Zn4SSeTe2 [I-42m] by HSE12+SOC → computed direct gap E_g,dir 1.988 eV
Cs₂RbRhCl₆ [Fm3̄m, #225], +1.5% [110]/[001] shear strain by HSE → computed direct gap E_g,dir 3.509 eV
NiZrF₆ [Fm3̄m, #225], biaxially strained by +1.5% in the (001) plane by PBE0-1/3 → computed E_g 8.9 eV
CdZn₃SeTe₃ [Amm2, #38], under biaxial strain of +1% in the (010) plane, other dimensions fixed by PBEsol+D3 → computed direct gap E_g,dir 0.665 eV
Cd₂AsI [I4̄2d, #122] by r²SCAN → directionally averaged hole effective mass (harmonic mean) 0.625 m_e
Ga2B2P3Sb [R3m] by PET-OMAD-S (machine-learned potential) (remark: without LO-TO splitting) → highest-frequency Γ mode without LO–TO splitting 738 cm⁻¹
SrClBr [R3̄m, #166] by r²SCAN (remark: without LO-TO splitting) → highest-frequency Γ mode without LO–TO splitting 176 cm⁻¹
Na₃LaAc₂Te₆ [C2/m, #12] by r²SCAN → mean interatomic distance between actinium and its 6 nearest neighbouring atoms 3.331 Å, mean interatomic distance between lanthanum and its 6 nearest neighbouring atoms 3.257 Å
dhcp Pd [P63/mmc] by vdW-DF-cx → volume 15 A^3/atom [experiment: Pd (Fm-3m): volume = 14.75 Å³/atom (diffraction)]
Pb₂CdO₂ICl [Cm, #8] by HSE → computed E_g 3.0 eV
TaNbC [Fmmm, #69] by r²SCAN → ρ 12.20 g/cm^3, average nearest-neighbor distance 2.402 Å, length of lattice vector a 5.103 Å, b-axis lattice constant 7.770 Å, lattice constant c 7.851 Å, mean distance d_avg of the 10 nearest atoms from the C site 2.434 Å
PbSn4SeTe4 [I4mm], +1% biaxial strain in the (100) plane by r2SCANh → volume 33 A^3/atom
YHOSe [P21/m], -1.5% biaxial strain in the (001) plane by HSE → lowest Γ-point phonon frequency excluding acoustic modes (imaginary reported as negative) 94.37 cm⁻¹
ordered CoSn₁.₅Si₀.₅ [Pn3̄m, #224] by PET-OMAD-S (machine-learned potential) → K_0 116 GPa
ScInTe2 [R-3m] by HSE → computed E_g 0.0 eV
VAu [P4/nmm], at 4 GPa by r²SCAN → volume change -2.133 %
Ta2Si [P-3m1] by r²SCAN → electronic DOS in a window of about ±0.2 eV centered on the Fermi energy 0.361 states/eV per atom, mean carrier speed at the Fermi energy 5.109 10⁵ m/s
TaReSi [P-62m] by HSE (remark: doubtful: it includes the strain energy of another functional's geometry) → formation energy per atom -0.6 eV/atom
HfPb₃O₈ [Immm, #71] by GGA-PBEsol → largest normal-mode wavenumber at the simulation cell's Brillouin-zone center 681.2 cm⁻¹
BaTiNb₂O₈ [P3̄m1, #164], -3% strain applied along the [112̄0] axis by r²SCAN → volume 17 A^3/atom
Cr3Si [Fm-3m] by r2SCAN-L (remark: doubtful) → volume 12 A^3/atom [experiment: Cr3Si (Pm-3n): volume = 11.81 Å³/atom (diffraction)]
NaNbO₃ [P4mm, #99] by AM05 (remark: doubtful; without LO-TO splitting) → highest-frequency Γ mode without LO–TO splitting 651 cm⁻¹
Mg₃Hg₂ZnTe₆ [P3m1, #156] by LDA → CBM effective mass 0.05 m_e
NbO [Pm-3m], at 2.5 GPa by r2SCAN+D3(BJ) → electronic DOS in a window of about ±0.2 eV centered on the Fermi energy 0.334 states/eV per atom